DFT results

cubic MoRu₃ intermetallic in Pm3̄m by PBE -> bulk modulus B 300 GPa
orthorhombic TaNbO₅ (tantalum niobium oxide) in Pmm2 by PBE -> heat of formation -2.74 eV per atom
monoclinic InGaAlP₃ (indium gallium aluminum phosphide) in Cm, uniaxially strained by +1% along [010] by PET-MAD-S 1.6 (machine-learned potential) -> strain energy Es 0.701 meV atom⁻¹, uniaxial normal stress (compression negative) 1.036 GPa
tetragonal Sr₂TiCoO₆ (strontium titanium cobalt oxide) in P4/mmm, uniaxially strained by +4.5% along [001], zero transverse strain by LDA (remark: doubtful: the k-mesh, or the interpolation on it, may be too coarse) -> magnetic moment per atom 0.17 Bohr magnetons per atom
HfTa2Nb4N7 in Cm, +0.5% biaxial strain in the (001) plane by PBE -> cell volume per atom 11.0 A^3/atom
monoclinic Cu₂InAlO₄ (copper indium aluminum oxide) in C2/m by r2SCAN -> electron band mass 0.53 m_0
CaCu5-type LaCo₅, (0001)-plane biaxial strain: +2% by PBE -> cell volume per atom 14.8 A^3/atom [expt.: unstrained LaCo5 (P6/mmm): volume = 14.96 Å³/atom (diffraction)]
cubic VP (vanadium phosphide) in Fm3̄m by PBE (remark: doubtful) -> cell volume per atom 13.9 A^3/atom [expt.: VP (P63/mmc): volume = 13.62 Å³/atom (diffraction)]
rhombohedral Co₃NiCu intermetallic in R3m, uniaxially strained by +0.8% along [0001] by PBEsol (remark: doubtful) -> uniaxial normal stress (compression negative) 2.765 GPa
orthorhombic Cs₂CdSnBr₅Cl in Amm2, at a pressure of 6 GPa by PBEsol -> unit-cell parameter a 5.364 Å, unit cell dimension b 10.65 Å, unit-cell parameter c 10.43 Å, ρ_calc 5.195 g cm⁻³, mean nearest-neighbor separation 2.804 Å, min. Cl–1NN distance 2.494 Å
tetragonal Hf₂TiSiO₈ in I4̄m2 by HSE03 -> calculated Eg^dir 5.268 eV
CuPt-type InGaAs₂, (0001)-plane biaxial strain: +2.4% by PBEsol -> strain energy Es 10.80 meV atom⁻¹, average in-plane normal stress (+ tensile, − compressive) 2.832 GPa